Calculated properties

CrMn2Na3O6 in C2/m, #12 | r2SCAN+U+rVV10 | atomic volume 10.4 Å3/atom
Zr5O in P-3 | r2SCAN | atomic volume 19.9 Å3/atom
Sn3La5Br in P63/mcm, #193 | PBE | atomic volume 31.9 Å3/atom [measured: volume 30.97 Å³/atom (diffraction)]
CuAg3F6 in I4/m, #87 | r2SCAN | atomic volume 13.4 Å3/atom
SnCs2GeCl6 in Fm-3m, #225 | r2SCAN+rVV10 | atomic volume 31.0 Å3/atom
ScTeI in P3m1 | r2SCAN+rVV10 | atomic volume 33.3 Å3/atom
SnGaLiF6 in Pc, #7 | r2SCAN | atomic volume 13.5 Å3/atom
LiBH4 in Cc, #9 | r2SCAN | atomic volume 8.2 Å3/atom
W2Ta in C2/m, #12 | PBE | atomic volume 16.7 Å3/atom
CsPO3 in P21 | r2SCAN+rVV10 | atomic volume 18.8 Å3/atom
C15 Ir2Ca | PBE | atomic volume 18.1 Å3/atom
BaHI in P4/nmm | PBE | atomic volume 29.5 Å3/atom [measured: volume 30.56 Å³/atom (diffraction)]